Ce-Ni-Al compound CeNiAl4 in Cmcm | DFT-PBEsol | atomic volume 17.2 Å3/atom; vs observed: volume = 18.17 Å³/atom (diffraction)
Sr-Pd-Al compound Sr2PdAl in R3m | PET-OMat-S (machine-learned potential) | atomic volume 34.8 Å3/atom